crystal, symmetry, system, expt., method, result
NbMoSe2Te2, P-6m2, -, -, rev-vdW-DF2, lattice parameter a 3.494 Å; c-axis length 13.24 Å; density 7.138 g cm⁻³; mean NN distance 2.669 Å; smallest first-neighbour distance of molybdenum 2.723 Å; distance from molybdenum to the furthest atom in its first coordination sphere 2.723 Å
InTaN2O, C2/m, at 12 GPa, -, GGA-PBEsol, lattice parameter a 7.605 Å; unit cell dimension b 7.716 Å; c-axis length 5.310 Å; density 9.822 g cm⁻³; mean NN distance 2.029 Å; smallest first-neighbour distance of tantalum 1.999 Å
B2TaNbO8, I-4m2, +2% axial strain in the [110] direction, -, DFT-LDA, lattice parameter a 6.208 Å; c-axis length 5.440 Å; density 6.711 g cm⁻³; mean NN distance 1.559 Å; smallest first-neighbour distance of oxygen 1.462 Å; distance from oxygen to the furthest atom in its first coordination sphere 1.464 Å
YSc3AlN5, Cm, -, -, r2SCAN meta-GGA, lattice parameter a 10.58 Å; unit cell dimension b 3.197 Å; c-axis length 7.841 Å; density 4.609 g cm⁻³; mean NN distance 2.172 Å; conventional-cell β 119.4 deg
Fe, I4/mmm, -1.2% biaxial strain in the (110) plane, unstrained Fe (cubic): density 7.87 g/cm³, GGA-PBE, lattice parameter a 2.420 Å; c-axis length 3.636 Å; density 8.711 g cm⁻³; mean NN distance 2.420 Å; smallest first-neighbour distance of iron 2.420 Å; distance from iron to the furthest atom in its first coordination sphere 2.511 Å
Hg2PI, R3m, -, -, PBE+D3(BJ), lattice parameter a 4.375 Å; c-axis length 23.00 Å; density 7.305 g cm⁻³; mean NN distance 2.614 Å
HfTiAg, I4mm, -, -, GGA-PBEsol, lattice parameter a 3.070 Å; c-axis length 11.58 Å; density 10.17 g cm⁻³; mean NN distance 2.846 Å; smallest first-neighbour distance of silver 2.822 Å; distance from silver to the furthest atom in its first coordination sphere 3.070 Å
ZrVN2, P4/mmm, +0.75% axial strain in the [110] direction, -, GGA-PBEsol, lattice parameter a 3.092 Å; c-axis length 4.359 Å; density 6.782 g cm⁻³; mean NN distance 2.177 Å; smallest first-neighbour distance of vanadium 2.177 Å; distance from vanadium to the furthest atom in its first coordination sphere 2.196 Å
Li2FeRh2C2, Pbam, -, -, GGA-PBE, lattice parameter a 5.956 Å; unit cell dimension b 8.681 Å; c-axis length 2.692 Å
Cs6K3MnSb4, P63/mmc, -, -, GGA-PBE, lattice parameter a 11.18 Å; c-axis length 11.71 Å
Sr2Gd2Pd5P5, Cmcm, -, -, PBE+U, lattice parameter a 4.150 Å; unit cell dimension b 31.88 Å; c-axis length 8.272 Å
HfTaNb2N4, P2/m, at 7.5 GPa, -, r2SCAN meta-GGA, lattice parameter a 5.385 Å; unit cell dimension b 3.115 Å; c-axis length 5.399 Å; density 11.69 g cm⁻³; mean NN distance 2.184 Å; smallest first-neighbour distance of hafnium 2.181 Å
Ni2InGaO5, P63/mmc, -, -, PBE+U, lattice parameter a 3.355 Å; c-axis length 22.02 Å
HfTi3O8, Cm, "biaxial ε∥ = +2.4%, (010) plane", -, GGA-PBEsol, lattice parameter a 12.73 Å; unit cell dimension b 3.727 Å; c-axis length 6.792 Å; density 4.854 g cm⁻³; mean NN distance 1.880 Å; smallest first-neighbour distance of hafnium 1.974 Å
LaNi2Sn2, I4/mmm, -, "a = 4.461, c = 10.19 Å (CeAl2Ga2 type)", r2SCAN meta-GGA, lattice parameter a 4.466 Å; c-axis length 10.44 Å; density 7.872 g cm⁻³; mean NN distance 2.698 Å; smallest first-neighbour distance of tin 2.514 Å; distance from tin to the furthest atom in its first coordination sphere 2.514 Å
rock-salt scandium monoselenide, Fm-3m, -, a = 5.437 Å (diffraction), GGA-PBE, lattice parameter a 5.481 Å; density 5.000 g cm⁻³; mean NN distance 2.740 Å; smallest first-neighbour distance of selenium 2.740 Å; distance from selenium to the furthest atom in its first coordination sphere 2.740 Å
Cu3In, P-3m1, at 6 GPa, -, DFT-LDA, lattice parameter a 2.751 Å; c-axis length 8.090 Å; density 9.565 g cm⁻³; mean NN distance 2.503 Å; smallest first-neighbour distance of copper 2.431 Å; distance from copper to the furthest atom in its first coordination sphere 2.751 Å
RbPbI2Br, P4/mmm, at 3 GPa, -, GGA-PBEsol, lattice parameter a 6.017 Å; c-axis length 5.597 Å; density 5.133 g cm⁻³; mean NN distance 3.145 Å; smallest first-neighbour distance of rubidium 4.109 Å; distance from rubidium to the furthest atom in its first coordination sphere 4.255 Å
Ta3NbO10, Amm2, +0.8% biaxial strain in the (001) plane, -, GGA-PBEsol, lattice parameter a 7.198 Å; unit cell dimension b 7.207 Å; c-axis length 9.428 Å; density 5.404 g cm⁻³; mean NN distance 1.873 Å; smallest first-neighbour distance of tantalum 1.871 Å
Ag5CuSn2, Pmm2, +3% uniaxial strain along [100], -, r2SCAN meta-GGA, lattice parameter a 4.860 Å; unit cell dimension b 5.831 Å; c-axis length 5.142 Å; density 9.575 g cm⁻³; mean NN distance 2.877 Å; smallest first-neighbour distance of copper 2.898 Å
VPbS2, P63/mmc, "biaxial ε∥ = -2%, (11-20) plane", -, r2SCAN meta-GGA, lattice parameter a 3.236 Å; c-axis length 17.02 Å; density 6.836 g cm⁻³; mean NN distance 2.463 Å; smallest first-neighbour distance of lead 2.846 Å; distance from lead to the furthest atom in its first coordination sphere 3.308 Å
B3 aluminum arsenide, -, -, "a = 5.661 Å (zincblende, 298 K), density 3.76 g/cm³ (zincblende)", GGA-PBE, lattice parameter a 5.734 Å; density 3.591 g cm⁻³; mean NN distance 2.483 Å; smallest first-neighbour distance of aluminum 2.483 Å; distance from aluminum to the furthest atom in its first coordination sphere 2.483 Å
MgCdZn6S8, P-42m, -, -, GGA-PBE, lattice parameter a 5.538 Å; c-axis length 11.07 Å; density 3.842 g cm⁻³; mean NN distance 2.384 Å
CFTSe (Cu2FeSnSe4), I-42m, "biaxial ε∥ = +1%, (001) plane", "unstrained Cu2FeSnSe4 (tetragonal, I-42m): a = 5.704 Å, density 5.59 g/cm³ (calculated from X-ray cell)", GGA-PBEsol, lattice parameter a 5.721 Å; c-axis length 10.93 Å; density 5.734 g cm⁻³; mean NN distance 2.406 Å; smallest first-neighbour distance of selenium 2.364 Å; distance from selenium to the furthest atom in its first coordination sphere 2.648 Å